DFT results

When a (10-10) slab of MnNi5 intermetallic (P-62m) (film 14.8 angstroms in thickness) is calculated with GGA-PBEsol, the theoretical band gap is 0.0 eV.

When Hf2MnFe3 (R-3m) is calculated with HISS, the theoretical band gap is 0.0 eV.

We ran B1WC on Au2CdSiSe4 (Pmn21) and found that its theoretical band gap is 1.7 eV.

We ran HISS on CoAu2Ga2 intermetallic (P3m1) and found that its theoretical band gap is 0.0 eV.

When the (010) surface of Ba2ThCu2S5 (C2/m) (8.1 Å film) is calculated with HSE, the theoretical band gap is 2.2 eV. When bulk Ba2ThCu2S5 (C2/m) is measured, the band gap is 1.86 eV (single crystal, single-crystal optical measurement).

We ran OFR2 on LaCo2 intermetallic (P6/mmm) and found that its theoretical band gap is 0.0 eV.

When a (010) slab of ordered GeSe0.5Te0.5 (Cm) (film 6.1 angstroms in thickness) is calculated with HSE, the theoretical band gap is 1.1 eV.

We ran GGA-PBEsol on a (101) slab of BaAl2Si2 (barium aluminum silicide) (I4/mmm) (film 12.0 angstroms in thickness) and found that its theoretical band gap is 0.0 eV.

We ran DFT-LDA on the (101) surface of Hf4SnGe (P4/mcc) (4.2 Å film) and found that its theoretical band gap is 0.0 eV.

When Ga8Se3S5 (Cm) is calculated with GW (G₀W₀@PBEsol), the theoretical band gap is 2.0 eV.

We ran HSE on Tl2In2ZrTe4 (thallium indium zirconium telluride) (P-1) and found that its theoretical band gap is 0.5 eV.

When a (010) film of TiRh2 (about 8 Å thick, with Ir for the outermost Rh) is calculated with HSE, the theoretical band gap is 0.0 eV.

We ran HSE on a (11-20) slab of NiAgCu2 intermetallic (R3m) (film 3.9 angstroms in thickness) and found that its theoretical band gap is 0.0 eV.

We ran GGA-PBEsol on a (311) slab of VCo3 intermetallic (Pm-3m) (film 4.2 angstroms in thickness) (remark: doubtful) and found that its theoretical band gap is 0.0 eV.

When a (10-10) slab of TaFeB (tantalum iron boride) (P-62m) (film 5.1 angstroms in thickness) is calculated with PBEsol+DMFT, the theoretical band gap is 0.0 eV.

We ran HSE on a slab cut parallel to the (010) plane of Hf2ZnSi (hafnium zinc silicide) (~9 Å thick, indexed on the ordered crystal's axes) and found that its theoretical band gap is 0.0 eV.

We ran HSE on Ga2TaNbO8 (gallium tantalum niobium oxide) (P2) and found that its theoretical band gap is 4.9 eV.

When a (11-20) slab of Sc3HfSn2C2 (scandium hafnium tin carbide) (P3m1) (film 6.7 angstroms in thickness) is calculated with GGA-PBEsol, the theoretical band gap is 0.0 eV.

When a (100) slab of W2RuPt intermetallic (I4/mmm) (film 7.8 angstroms in thickness) is calculated with DFT-LDA, the theoretical band gap is 0.0 eV.

We ran HSE on CuHg2BS4 (C2) and found that its theoretical band gap is 1.3 eV.

When the (110) surface of MgZrIrAl (F-43m) (4.5 Å film) is calculated with HSEsol, the theoretical band gap is 0.3 eV.

We ran HSE on the (100) surface of Pd6CuZn2 (Fmmm) (4.0 Å film) and found that its theoretical band gap is 0.0 eV.

When a slab cut parallel to the (110) plane of gallium(II) oxide (thickness ~9 Å, Al replacing the outermost Ga atoms) is calculated with GGA-PBEsol (remark: doubtful: a missing or small moment may come from starting with too little spin, or none), the theoretical band gap is 0.0 eV.

When RhCoAl2 (Fm-3m) is calculated with GGA-PBEsol, the theoretical band gap is 0.0 eV.